Al2O4V [P4_122] by r²SCAN => volumetric mass density 4.21 g cm⁻³, signed distance to the hull of all other phases (positive above) 36 meV/atom, E_coh per atom 6.31 eV/atom
Bi3W [R-3m] by r2SCAN+rVV10 => cell volume per atom 28.2 Å^3/atom
AsCCrSc [P6_3mc] by r²SCAN => maximum atomic magnetic moment μ_max 2.01 μB, magnetization 0.00 T, unsigned degree of spin polarisation at E_F 0.00 %, energy gain of the FM state over the most stable alternative spin configuration -40 meV per magnetic atom
NiPd2F6 [P21/c] by r2SCAN+U+rVV10 => total magnetic moment per atom 0.00 μB per atom
B2GaIr5Sc2 [P4/mbm] by r²SCAN => modulus of rigidity 123 GPa, Young's modulus of elasticity 316 GPa
BO6ScSiSr [P2_1/c] by DD-r2SCANH with spin-orbit coupling => E_g^dir − E_g (DD-r2SCANH) 0.18 eV
CoMo3P4 [Pmn2_1] by r2SCAN+rVV10 => volumetric mass density 7.17 g cm⁻³, signed distance to the hull of all other phases (positive above) 14 meV/atom, E_coh per atom 5.32 eV/atom, electronic DOS g(E_F) 0.39 per eV per atom
MgTa [Cmme] by r²SCAN => E_form 0.07 eV/atom
K4CdSbP [R3m] by r²SCAN => cell volume per atom 40.5 Å^3/atom
O4SrTa3 [Ama2] by r²SCAN => E_form -2.49 eV/atom
Ge2P4Si [C2/m] by r2SCAN+rVV10 => volumetric mass density 3.24 g cm⁻³, signed distance to the hull of all other phases (positive above) 30 meV/atom, E_coh per atom 3.93 eV/atom
CoCuNiS4Sn [P2_1] by r2SCAN+rVV10 => cell volume per atom 16.5 Å^3/atom
BaAl2ZrO6 [I4/mmm] by r²SCAN => total magnetic moment per atom 0.00 μB per atom
Cu2MgO3 [Pmmn] by r2SCAN+U => E_form -1.54 eV/atom
CIn2 [Pma2] by r²SCAN => volumetric mass density 6.39 g cm⁻³, E_coh per atom 4.12 eV/atom, electronic DOS g(E_F) 0.31 per eV per atom
Ga (gallium) [R-3m], NM calculation by r²SCAN => cell volume per atom 21.8 Å^3/atom [measured: Ga (Cmcm): volume = 18.68 Å³/atom (257 K, diffraction)]
1T-niobium disulfide by optB86b-vdW => E_form -1.11 eV/atom [measured: NbS2 (phase not stated): formation enthalpy = -356 kJ/mol (298.15 K)]
CuNaTe [Pnma] by r2SCAN+rVV10 => total magnetic moment per atom 0.00 μB per atom
AlCNSi [Pna2_1] by r²SCAN => total magnetic moment per atom 0.00 μB per atom
ScIrO4 [I41md] by r²SCAN => maximum atomic magnetic moment μ_max 0.53 μB, magnetization 0.00 T, energy gain of the FM state over the most stable alternative spin configuration -32 meV per magnetic atom
O4Pb3Ti [I4/mcm] by r2SCAN+U+rVV10 => computed energy band gap 0.00 eV
BiGaGe2 [R3m] by r²SCAN => E_form 0.08 eV/atom
AsFeO6Y [Pna2_1] by r2SCAN+U+rVV10 => maximum atomic magnetic moment μ_max 3.41 μB, magnetization 0.00 T, energy gain of the FM state over the most stable alternative spin configuration -5 meV per magnetic atom
B4Ca2CoRh4 [Fmmm] by r²SCAN => bulk modulus B 168 GPa